TiMo2AlC2 (P63/mmc): theory against experiment

Lattice constant a
- measured: 2.997 Å (powder XRD)
- calculated, DFT-r2SCAN: 2.988 Å

Thermal expansion at 300 K
- measured: 9 10⁻⁶/K (polycrystal, 98.3% dense, 350 to 1100 K)
- calculated, DFT-r2SCAN: 7 10⁻⁶/K
- calculated, r²SCAN, quasi-harmonic to first order: 6.8 10⁻⁶/K

Highest zone-center phonon (calculated without LO-TO splitting)
- measured: 704.2 cm⁻¹ (powder, Raman)
- calculated, HISS: 782.6 cm⁻¹
- calculated, PET-MAD-S 1.6 (machine-learned potential): 646.8 cm⁻¹
- calculated, SevenNet-0 (machine-learned potential): 644.4 cm⁻¹
- calculated, DFT-PBEsol: 727.4 cm⁻¹
- calculated, MACE-MPA-0 (machine-learned potential): 604.5 cm⁻¹
- calculated, DFT-r2SCAN: 725 cm⁻¹
- calculated, DFT-HSE06: 758.8 cm⁻¹
- calculated, PET-OMAD-S (machine-learned potential): 703.9 cm⁻¹

Lattice constant c
- measured: 18.661 Å (powder XRD)
- calculated, DFT-r2SCAN: 18.74 Å